First-principles data

Al2YInN4 [P-42m] was studied in RPBE, where its enthalpy of formation equals -0.75 eV atom⁻¹. ZrY2Ba [P-6m2] was studied in PET-OMat-S (machine-learned potential), where its enthalpy of formation equals 0.23 eV atom⁻¹. SnAg2Au [Pmm2] was studied in DFT-PBE (remark: doubtful: it includes the strain energy of another functional's geometry), where its enthalpy of formation equals 0.07 eV atom⁻¹. Within PBE+U, CdCu3Ni2Eu [Pnma] is found to have an enthalpy of formation of -0.10 eV atom⁻¹. Ti2WSiO8 [Pm] was studied in DFT-r2SCAN, where its enthalpy of formation equals -2.86 eV atom⁻¹. Within PET-OMat-S (machine-learned potential), TiMoN2 [R-3m] is found to have an enthalpy of formation of -0.98 eV atom⁻¹. Within WC, double perovskite TaYBa2O6 [Fm-3m] (remark: doubtful: it includes the strain energy of another functional's geometry) is found to have an enthalpy of formation of -3.25 eV atom⁻¹. TiHfSr2O6 [Pmm2] was studied in DFT-PBE (remark: doubtful: it includes the strain energy of another functional's geometry), where its enthalpy of formation equals -3.27 eV atom⁻¹. Within DFT-r2SCAN, Pb5S2Se3 [R-3m] is found to have an enthalpy of formation of -0.70 eV atom⁻¹. MnB4 [Pnnm] (magnetic ordering: ferromagnetic) was studied in DFT-PBE, where its enthalpy of formation equals -0.28 eV atom⁻¹. Within PET-MAD-S 1.6 (machine-learned potential), NbSn2WS8 [P3m1] (remark: doubtful: it includes the strain energy of another functional's geometry) is found to have an enthalpy of formation of -0.56 eV atom⁻¹. Within DFT-PBEsol, Pd3TiSi3Ge [Pm] (remark: doubtful: it includes the strain energy of another functional's geometry) is found to have an enthalpy of formation of -0.51 eV atom⁻¹. Within DFT-r2SCAN, Pd3Ga7 [Im-3m] is found to have an enthalpy of formation of -0.42 eV atom⁻¹. Within WC, Sn3N4 [I-43d] is found to have an enthalpy of formation of 0.23 eV atom⁻¹. As measured, BP (cubic, F-43m) has a formation enthalpy of -29 kcal/mol (295 K, from violet phosphorus). Within DFT-PBEsol, BP [Fm-3m] is found to have an enthalpy of formation of 0.55 eV atom⁻¹. Experiment gives Ag3AsS3 (R3c) a formation enthalpy of -111.3 kJ/mol (powder, 298 K, high-temperature reaction calorimetry). Within DFT-PBE, Ag3AsS3 [R3c] is found to have an enthalpy of formation of -0.11 eV atom⁻¹. BiSb3Se3Te3 [R3m] was studied in optB88-vdW (remark: doubtful: it includes the strain energy of another functional's geometry), where its enthalpy of formation equals -0.18 eV atom⁻¹. Al4Se3S [P3m1] was studied in PET-OMAD-S+D3(BJ) (machine-learned potential), where its enthalpy of formation equals -0.66 eV atom⁻¹. Within PET-OMat-S (machine-learned potential), Zn5S2Se3 [I-4m2] is found to have an enthalpy of formation of -0.75 eV atom⁻¹. Within SevenNet-0 (machine-learned potential), Ca2NF [P-3m1] is found to have an enthalpy of formation of -2.00 eV atom⁻¹. Within DFT-r2SCAN, AlScGaInS6 [R3] (remark: doubtful: it includes the strain energy of another functional's geometry) is found to have an enthalpy of formation of -1.16 eV atom⁻¹. Zn4YBa2O8 [Cmmm] was studied in rev-vdW-DF2 (remark: doubtful: it includes the strain energy of another functional's geometry), where its enthalpy of formation equals -2.16 eV atom⁻¹. Ga8LiNa [C2/m] was studied in DFT-PBEsol, where its enthalpy of formation equals -0.14 eV atom⁻¹. Within DFT-r2SCAN, Ta5VN6 [P-62m] is found to have an enthalpy of formation of -1.34 eV atom⁻¹. NaCaMnF6 [C2/c] was studied in PBE+U, where its enthalpy of formation equals -3.33 eV atom⁻¹. K4ZnP2 [R-3m] was studied in DFT-PBEsol, where its enthalpy of formation equals -0.38 eV atom⁻¹. Si5C4Ge [R3m] was studied in DFT (LDA), where its enthalpy of formation equals 0.00 eV atom⁻¹. Within DFT-r2SCAN, AgLiO [I4/mmm] (initial structure: I-4m2) is found to have an enthalpy of formation of -1.12 eV atom⁻¹. Within PET-MAD-S 1.6 (machine-learned potential), Y6AlGaC2 [Fm-3m] is found to have an enthalpy of formation of -0.61 eV atom⁻¹. AgCo3 [P-6m2] was studied in DFT-r2SCAN (remark: doubtful: it includes the strain energy of another functional's geometry), where its enthalpy of formation equals 0.27 eV atom⁻¹. NaAg3Li4S4 [P-43m] was studied in DFT (LDA), where its enthalpy of formation equals -0.86 eV atom⁻¹. Pb2VO2F5 [P-1] was studied in PBE+U, where its enthalpy of formation equals -2.62 eV atom⁻¹.